Calculated properties

Li3BiS3 [R3c], at 10 GPa; r2SCAN; volume 16.0 Å^3/atom
Pb2NaCsF6 [R3]; LAK; volume 19.3 Å^3/atom
NbTaAsP [Cm], [010] axis strained uniaxially by -1.2%; PBE; volume 16.7 Å^3/atom
wurtzite MgS; PET-OMAD-S (machine-learned potential); volume 22.5 Å^3/atom; vs experiment: MgS (Fm-3m): volume 17.61 Å³/atom (diffraction)